Experimentally, SiO2 (alpha quartz, P3121) has a formation enthalpy of -910.94 kJ/mol. When monoclinic silica (SiO2) (C2/m) is calculated with MACE-MPA-0 (machine-learned potential), the ΔHf is -2.75 eV per atom.
When Au2AlBSe4 (I-4) is calculated with r2SCAN (remark: doubtful), the harmonic mean of the directional hole effective masses is 0.713 mₑ.
We ran r2SCAN on monoclinic Nb2NiTaW4 (C2/m) (under biaxial strain of -3% in the (001) plane) and found that its lattice parameter along the a axis is 5.347 angstrom, its unit-cell edge length b is 8.752 angstrom, its c lattice constant is 5.631 angstrom, its density is 15.46 g/cm3, its average nearest-neighbor distance ⟨dNN⟩ is 2.673 angstrom and its minimum first-shell coordination distance d_min of Ta is 2.673 angstrom.
When Fe2Pd5 (C2/c) (-1.6% uniaxial strain along [010]) is calculated with MACE-MPA-0 (machine-learned potential), the atomic volume is 14.7 A^3/atom.
When TiAl7 (Fm-3m) is calculated with r2SCAN, the bulk modulus is 102 GPa.
We ran PBEsol on cubic LaPd5 (F-43m) and found that its bulk modulus is 145 GPa.
We ran r2SCAN on tetragonal AlGaMn (P4_2/mmc) and found that its bulk modulus is 95 GPa.
When Ga7P5Sb2 (R3m) is calculated with GFN1-xTB (tight binding) (remark: without LO-TO splitting), the maximum zone-center phonon frequency (no LO-TO splitting) is 337 cm^-1.
We ran rSCAN on hexagonal bismuth trifluoride (BiF3) (P6_3/mmc) and found that its harmonic mean of the directional hole effective masses is 1.670 mₑ.
When tetragonal ordered HfSi0.5Ge0.5O4 (I-4m2) is calculated with HSE06, the calculated direct gap Eg,dir is 6.968 eV.
As measured, unstrained AgIn2 (I4/mcm) has a volume of 22.17 Å³/atom (diffraction). We ran r2SCAN on φ-AgIn2 (+1% [110] uniaxial strain) and found that its atomic volume is 22.5 A^3/atom.
In the lab, MnF2 (rutile, P42/mnm) shows an ordered moment of 5 μB (for Mn). When tetragonal manganese(II) fluoride (MnF2) (I4/mmm) is calculated with TM, the maximum local spin moment is 4.585 μB.
Measurements on C5H13N3O3 (P-1) find a = 6.439, b = 6.765, c = 10.527 Å (single crystal, 120 K, single-crystal X-ray diffraction, on the paper's own axes). We ran r2SCAN+D3(BJ) on triclinic C5H13N3O3 (P-1) (under biaxial strain of +2% in the (001) plane) and found that its lattice parameter along the a axis is 6.543 angstrom, its unit-cell edge length b is 6.816 angstrom, its c lattice constant is 10.16 angstrom, its density is 1.266 g/cm3, its average nearest-neighbor distance ⟨dNN⟩ is 1.109 angstrom and its minimum first-shell coordination distance d_min of C is 1.089 angstrom.
When rhombohedral Co3CuTa2 (R-3m) is calculated with PBEsol, the atomic volume is 12.4 A^3/atom.
We ran PET-OMat-S (machine-learned potential) on tetragonal AuPt3Sn4Sr2 (P-4m2) and found that its ΔHf is -0.73 eV per atom.
We ran HSE06 on hexagonal TiW2 (P6_3/mmc) and found that its N(E) within ~0.4 eV of EF is 0.381 states/eV per atom.
When InAl2GaAs2Bi2 (Cm) is calculated with PBEsol, the bulk modulus is 51 GPa.
When cubic Cs2F6RhTl (Fm-3m) is calculated with DD-r2SCANH, the calculated energy band gap is 6.41 eV.
When trigonal KNb3O9Rb2 (P3m1) (P = 12 GPa) is calculated with HSE06+BSE, the optical reflectance for 589 nm light is 17.16 % and the index of refraction n for 589 nm light is 2.414.
We ran PBEsol on cubic Pd12Re (Im-3) and found that its polycrystalline Poisson's ratio ν (Hill average) is 0.361, its aggregate compressional wave velocity VP is 4.699 km/s, its isotropic aggregate VS is 2.190 km/s and its Debye characteristic temperature from elastic data is 297.2 K.
When chalcopyrite cadmium tin arsenide (under biaxial strain of +1.5% in the (001) plane) is calculated with PBEsol, the atomic volume is 28.3 A^3/atom.
When tetragonal Ni6SbSi (P4/mmm) is calculated with MACE-MPA-0 (machine-learned potential), the lowest q = 0 optical phonon frequency ν_opt (minus sign if imaginary) is 106.7 cm^-1.
We ran r2SCAN+D3(BJ) on C10H8Br2Cl2N2Pd (P-1) (at 0.5 GPa) (remark: without LO-TO splitting) and found that its maximum zone-center phonon frequency (no LO-TO splitting) is 3222 cm^-1.
When tetragonal Al2Co2CuHfIr2 (P-4m2) (under biaxial strain of +3% in the (001) plane) is calculated with r2SCAN, the strain perpendicular to the (001) plane is -2.851 %.